Crystal; Symmetry; System; experiment; Theory; Result
Pb₂FeTaO₆; Fm-3m; pressure: 4 GPa; -; GGA-PBEsol; "unit cell dimension a 7.927 Å; mass density 9.965 g/cm³; mean NN distance 2.141 Å; average of the 6 shortest interatomic distances from the Fe site 1.990 Å"
Gd₃MnB₅Si₂; Cmcm; -; -; PBE+U; "unit cell dimension a 3.692 Å; cell length b 16.91 Å; cell parameter along the c axis 9.688 Å"
FeCoMn₂; F-43m; ε_biax = -2% in the (111) plane; -; GGA-PBE; "unit cell dimension a 5.623 Å; mass density 8.400 g/cm³; mean NN distance 2.414 Å; distance from manganese to the closest atom in its first coordination shell 2.412 Å; maximum first-shell bond length around manganese 2.501 Å; out-of-plane strain normal to (111) 1.301 %"
KSc₂AgO₄; C2/m; +1.5% [100] uniaxial strain; -; GGA-PBEsol; "unit cell dimension a 12.65 Å; cell length b 3.199 Å; cell parameter along the c axis 5.535 Å; mass density 4.714 g/cm³; mean NN distance 2.131 Å; distance from silver to the closest atom in its first coordination shell 2.213 Å"
AuAg₂In₂; Aea2; pressure: 2 GPa; -; r²SCAN; "unit cell dimension a 7.437 Å; cell length b 5.776 Å; cell parameter along the c axis 9.684 Å; mass density 10.26 g/cm³; mean NN distance 2.762 Å; distance from silver to the closest atom in its first coordination shell 2.755 Å"
Nb₂TiVO₈; Pmmm; ε_biax = +1.5% in the (001) plane; -; GGA-PBEsol; "unit cell dimension a 2.996 Å; cell length b 6.739 Å; cell parameter along the c axis 6.650 Å; mass density 5.103 g/cm³; mean NN distance 1.998 Å; distance from titanium to the closest atom in its first coordination shell 2.013 Å"
Mo₂SSe₂Te; P3m1; pressure: 8 GPa; -; PBE+D3(BJ); "unit cell dimension a 3.217 Å; cell parameter along the c axis 12.13 Å; mass density 7.781 g/cm³; mean NN distance 2.492 Å; distance from tellurium to the closest atom in its first coordination shell 2.671 Å; maximum first-shell bond length around tellurium 2.671 Å"
YZnIn; Imma; -; -; GGA-PBE; "unit cell dimension a 5.587 Å; cell length b 5.963 Å; cell parameter along the c axis 8.065 Å; mass density 6.653 g/cm³; mean NN distance 2.991 Å; distance from indium to the closest atom in its first coordination shell 2.870 Å"
ordered GeS₀.₅Se₀.₅; -; isolated sheet; -; GGA-PBE; "unit cell dimension a 3.845 Å; cell length b 8.645 Å; mean NN distance 2.472 Å; out-of-plane distance between the outermost atoms 2.636 Å; distance from selenium to the closest atom in its first coordination shell 2.549 Å; maximum first-shell bond length around selenium 2.627 Å"
Cs2S3; Cmc21; -; a = 7.712, b = 10.939, c = 8.111 Å (diffraction, on the paper's own axes), density 3.47 g/cm³; r²SCAN; "unit cell dimension a 7.726 Å; cell length b 11.14 Å; cell parameter along the c axis 8.175 Å; mass density 3.417 g/cm³; mean NN distance 2.631 Å"
ordered W₀.₂₅Mo₀.₇₅N; P6₃mc; -; -; GGA-PBE; "unit cell dimension a 5.750 Å; cell parameter along the c axis 5.688 Å; mass density 10.76 g/cm³; mean NN distance 2.152 Å"
Fe₂O₃; R-3c; -; a = 5.042, c = 13.787 Å (295 K, powder XRD), density 5.26 g/cm³ (hematite, from specific gravity); GGA-PBE; "unit cell dimension a 4.784 Å; cell parameter along the c axis 13.33 Å; mass density 6.024 g/cm³; mean NN distance 1.898 Å; distance from oxygen to the closest atom in its first coordination shell 1.898 Å; maximum first-shell bond length around oxygen 1.967 Å"
LaAlO₃; Imma; +2% [001] uniaxial strain; unstrained LaAlO3 (pseudocubic perovskite, R-3c): density 6.51 g/cm³ (single crystal, 298 K); GGA-PBEsol; "unit cell dimension a 5.330 Å; cell length b 7.484 Å; cell parameter along the c axis 5.470 Å; mass density 6.511 g/cm³; mean NN distance 2.017 Å; distance from lanthanum to the closest atom in its first coordination shell 2.466 Å"
Mn₂Fe₂PdNi₃; P4mm; -0.75% [001] uniaxial strain; -; GGA-PBEsol; "unit cell dimension a 2.641 Å; cell parameter along the c axis 13.62 Å; mass density 8.815 g/cm³; mean NN distance 2.496 Å; distance from iron to the closest atom in its first coordination shell 2.462 Å; maximum first-shell bond length around iron 2.641 Å"
TaWCo₃Cu; R3m; -; -; LDA; "unit cell dimension a 4.687 Å; cell parameter along the c axis 11.23 Å; mass density 14.11 g/cm³; mean NN distance 2.431 Å; distance from copper to the closest atom in its first coordination shell 2.306 Å; maximum first-shell bond length around copper 2.314 Å"
ScGa₂AlO₆; R3; -; -; GGA-PBEsol; "unit cell dimension a 5.042 Å; cell parameter along the c axis 13.41 Å; mass density 5.187 g/cm³; mean NN distance 1.924 Å"